Simulation summary

[AMSET without the carriers' screening of phonons (r²SCAN's bands fitted to HSE06's, with spin-orbit coupling)] AuCu3O2 (I4_132, #214), temperature: 600, bands: hse06, carriers: electrons, doping: 19: mobility of electrons at 600 K by AMSET = 25 cm²/(V s), mobility of electrons at 600 K by AMSET along the second-best axis = 25 cm²/(V s), share of polar phonons in the pure crystal's scattering of electrons at 600 K = 78 %, rate at which polar phonons scatter electrons in the pure crystal at 600 K = 65.6 per ps, mobility with 10¹⁹ electrons per cm³ at 600 K by AMSET = 19 cm²/(V s), conductivity with 10¹⁹ electrons per cm³ at 600 K by AMSET = 31 S/cm
[r²SCAN] HN8Ni2Sc8 (C2/m, #12): Young's modulus = 340 GPa
[HSE06] Al7Sb9 (F-43m, #216): calculated band gap = 0.00 eV
[rev-vdW-DF2] Sb3Sn4 (R-3m, #166): formation energy = -0.03 eV/atom
[r²SCAN+U] vanadia (V2O5) (P2_1/m, #11): shear modulus = 21 GPa, Young's modulus = 52 GPa
[r²SCAN] LiTi3Pt2O (Fd-3m): density = 9.96 g/cm³, cohesive energy = 5.62 eV/atom, states at Fermi level = 0.80 per eV per atom
[r²SCAN+rVV10] elpasolite caesium sodium bismuth chloride: calculated band gap = 4.18 eV [measured: optical gap 3.1 eV (powder, diffuse reflectance)]
[r²SCAN] trirhenium nonabromide (ReBr3) (R-3m, #166): magnetic moment = 0.00 μB/atom
[Boltzmann equation in PET-MAD, on a structure that the potential relaxed and DFT didn't] AlIn3LiP3STe (Imm2, #44), temperature: 300: mean lattice thermal conductivity at 300 K by the Boltzmann equation in a learned potential = 12.97 W/(m K), lattice thermal conductivity in its best direction at 300 K by the Boltzmann equation in a learned potential = 19.17 W/(m K), lattice thermal conductivity in its worst direction at 300 K by the Boltzmann equation in a learned potential = 3.71 W/(m K), ratio of the best direction's lattice thermal conductivity to the worst's at 300 K by the Boltzmann equation in a learned potential = 5.17, mean lattice thermal conductivity with one isotope of each element at 300 K by the Boltzmann equation in a learned potential = 13.44 W/(m K), mean width of the phonons, as a share of their frequency, at 300 K by the Boltzmann equation in a learned potential = 0.56 %
[PBE0] KNbB2O6 (Pmn21): calculated least direct gap = 6.04 eV, density = 3.01 g/cm³
[r²SCANh] MgMo2O4 (Fd-3m, #227): largest atomic moment = 1.58 μB, magnetisation = 0.00 T
[r²SCAN+rVV10] AlSc2Tc (Fm-3m, #225), (210) slab: surface energy = 1.92 J/m2
[r²SCAN] Mg2Ni4SbSn (P4/mmm, #123): magnetic moment = 0.00 μB/atom
[r²SCAN] PbSn2O6 (P42/mnm), (111) surface (remark: may be polar): surface energy = 1.42 J/m2
[r²SCAN] AlBe2Pt (Fm-3m, #225): density = 8.88 g/cm³, energy above competing phases = 238 meV/atom, cohesive energy = 4.69 eV/atom, states at Fermi level = 0.21 per eV per atom
[r²SCAN+DMFT at 600 K with no U on the anions] MgN3Ti2 (Immm, #71), double counting: following, bands: r2scan, kelvin: 600, wavelength: 633: paramagnet's gap in DMFT's optics = 0.0 eV, reflectance at 633 nm by DMFT = 15 %, absorption coefficient at 633 nm by DMFT = 13.8 per μm, weight of the conductivity under 0.5 eV by DMFT, as a share of the bands' = 90 %, solar absorptance of a metal's flat surface by DMFT = 58 %, daylight transmittance of a metal's 10 nm film by DMFT = 73 %
[r²SCAN+rVV10] Cd3HgS4 (P-43m, #215), (100) slab: surface energy = 0.53 J/m2
[r²SCAN] Re3TiW6 (P4/nmm, #129): magnetic moment = 0.00 μB/atom
[r²SCAN] BiIrTe6 (R-3): volume = 32.4 Å³/atom
[r²SCAN] CaO5Tl8 (R-3m, #166): bulk modulus = 25 GPa
[r²SCAN+rVV10] Tl2MgGeSe4 (C2/c): volume = 28.5 Å³/atom
[r²SCAN] N3TaTi4 (Cmcm, #63): magnetic moment = 0.00 μB/atom
[r²SCAN+rVV10] Cs5InPb8 (R-3m, #166): density = 6.79 g/cm³, energy above competing phases = -8 meV/atom, cohesive energy = 2.58 eV/atom
[r²SCANh] AlNOZn (P4_12_12, #92): static dielectric constant = 22.5